compound	symmetry	theory	volume [Å³ per atom]	experimental value
tetragonal ScTi<sub>2</sub>O<sub>4</sub>	I4/mmm	DFT (r2SCAN)	11	-
Li2SbBr4	I4/mmm	r²SCAN+rVV10	26	-
orthorhombic SrAgH	Cmcm	DFT (r2SCAN)	21	-
KNa2PO4	I-42m	DFT (r2SCAN)	14	-
tetragonal CaAu<sub>2</sub>O<sub>4</sub>	I4<sub>1</sub>/a	hybrid DFT (HSE06)	13	volume 12.86 Å³/atom (diffraction)
tetragonal SrPd<sub>2</sub>As<sub>2</sub>	P4/mmm	r²SCAN+rVV10	20	-
LiGaCl4	P21/c	r²SCAN+rVV10	23	-
double perovskite Cs2AgAsCl6	Fm-3m	HSE06+D3	28	-
rhombohedral Rb<sub>4</sub>Ta<sub>3</sub>SbO<sub>12</sub>	R-3m	DFT (r2SCAN)	15	-
trigonal GeAsTe	P-3m1	vdW-DF3-opt2	25	-
rhombohedral Li<sub>2</sub>BaCd<sub>2</sub>Ge<sub>2</sub>	R-3m	DFT (r2SCAN)	23	-
triclinic Li<sub>3</sub>Sc(BO<sub>3</sub>)<sub>2</sub>	P1	DFT (r2SCAN)	9	Li3Sc(BO3)2 (P21/c): volume 9.69 Å³/atom (293 K, diffraction)